Simulation summary

PET-OMat-S (machine-learned potential) run on GaCa3SrLiAs4 (Cm) finished: formation energy = -1.0 eV/atom
GGA-PBEsol run on Mg3CaF8 (Pm-3m) finished: highest zone-centre vibration of the computed cell = 475.2 cm⁻¹
RPBE run on ZnMg4O5(001) surface (Immm), 22.4 Å slab finished: ionization energy = 4.1 eV
DFT-LDA run on Mg5S4Te(100) surface (I-4m2), 6.2 Å slab finished: electron affinity = 3.3 eV
MACE-MPA-0 (machine-learned potential) run on SnKCsCl6(110) surface (F-43m), 11.1 Å slab finished: surface energy = 0.1 J/m2
GGA-PBE run on AlIn4P3Sb2 (Cm), neutral antisite Al on the In sublattice (site 2 of 4), relative to the pure elements, supercell of 30 atoms (remark: doubtful: it includes the strain energy of another functional's geometry) finished: formation energy = -0.5 eV
GGA-PBE run on ZrS2, sheet finished: ionization energy = 6.3 eV
GGA-PBEsol run on GaB3Sb4 (P-43m) finished: bulk modulus = 87 GPa
WC run on B2 ZnTi(110) surface (Pm-3m), 8.8 Å slab (remark: doubtful: it includes the strain energy of another functional's geometry) finished: surface energy = 2.1 J/m2
HSE06 hybrid DFT run on AlInN2(110) surface (I-42d), 6.6 Å slab finished: ionization energy = 5.9 eV
PBE0@PBE run on PdPtSe2TeS, nanosheet finished: calculated band gap = 2.7 eV
MACE-MPA-0 (machine-learned potential) run on Ba2Pd4P2SbAs (I4mm) finished: volume = 23 Å³/atom
PET-MAD-S 1.6 (machine-learned potential) run on Mo2W2Te5Se3, nanosheet finished: energy of mixing from WMoTe4 and WMoSe4 as such sheets = 14.66 meV/atom
PET-OMat-S (machine-learned potential) run on antifluorite Mg2Ge (Fm-3m) finished: volume = 22 Å³/atom
GGA-PBE run on TaTiCN (R3m) finished: density of states within about 0.4 eV of the Fermi level = 0.329 states/eV per atom
GGA-PBEsol run on Al2O3(11-20) surface (R3m), 9.1 Å slab finished: electron affinity = 3.4 eV; vs measured: Al2O3 (phase not stated): electron affinity = 1.92 eV
rev-vdW-DF2 run on SnNiBr6 (R3) finished: net magnetic moment = 0.2 μB/atom
LAK run on PbAl2Mn2Ge (P4mm) finished: density of states within about 0.4 eV of the Fermi level = 0.427 states/eV per atom, spin polarisation near the Fermi level = -16.85 %, largest spin moment on one atom = 2.997 μB
DFT-LDA run on bcc Fe, substitutional Zn atom, 12.5% Zn doping finished: density of states within about 0.4 eV of the Fermi level = 0.907 states/eV per atom, spin polarisation near the Fermi level = 2.75 %, net spin moment of the cell = 15.82 μB, largest spin moment on one atom = 2.290 μB
MEAM (force field) run on Co (Fm-3m) finished: volume = 11 Å³/atom; vs measured: volume = 11.17 Å³/atom (diffraction)
r2SCAN+rVV10 run on WHfO5 (Pm) finished: calculated band gap = 1.1 eV
GGA-PBEsol run on PbS2 (I4/mcm), neutral native S interstitial, simulation box of 24 atoms finished: largest shift of a host atom = 0.881 Å
GGA-PBEsol run on CsAlO2 (Fd-3m), neutral Al interstitial, 32-atom cell, from the pure elements (remark: doubtful: it includes the strain energy of another functional's geometry) finished: formation energy = 5.5 eV
EAM (force field) run on PdPtFe2 (P4/mmm) finished: lowest optical phonon at the zone centre (negative if imaginary) = 90.54 cm⁻¹
GGA-PBE run on IrYC2(110) surface (Amm2), 8.5 Å slab finished: ionization energy = 3.6 eV
PBE0@PBE run on 3R-WS2 (R3m), nanosheet, thickness of 2 layers (remark: doubtful) finished: electron affinity = 3.3 eV
PBE+D3(BJ) run on WMoS2Se2 (Cm), sheet, 3 layers (remark: doubtful) finished: mean electron effective mass = 0.69 m_e
GGA-PBEsol run on W2NbTaO8(010) surface (Cmm2), 3.5 Å slab finished: surface energy = 1.3 J/m2
GGA-PBEsol run on MoW2Nb(010) surface (Cmm2), 4.5 Å slab finished: mean distance to the nearest neighbour = 2.570 Å, distance between the film's outermost nuclei = 2.384 Å, shortest distance between two atoms = 2.507 Å
GGA-PBEsol run on Au3Mg2Zn (P-3m1) finished: resistivity times mean free path, ρλ (in the basal plane) = 9.433 10⁻¹⁶ Ω m², resistivity times mean free path, ρλ (along c) = 9.264 10⁻¹⁶ Ω m², energy of mixing from AuZn and AuMg in the Pm-3m structure = -3.960 meV/atom
GGA-PBE run on AlGa3P4 (P-4m2), neutral Al vacancy, simulation box of 32 atoms finished: mean outward shift of the defect site's first shell of neighbours = 0.008 Å, largest shift of a host atom = 0.060 Å
PBE0@PBE run on Hf2SSe3 (P3m1) finished: calculated widest gap near the Fermi level = 1.758 eV, calculated gap between filled and empty levels = 1.758 eV; vs measured: Hf2SSe3 (alloy, P-3m1): band gap = 1.35 eV (300 K, optical absorption edge)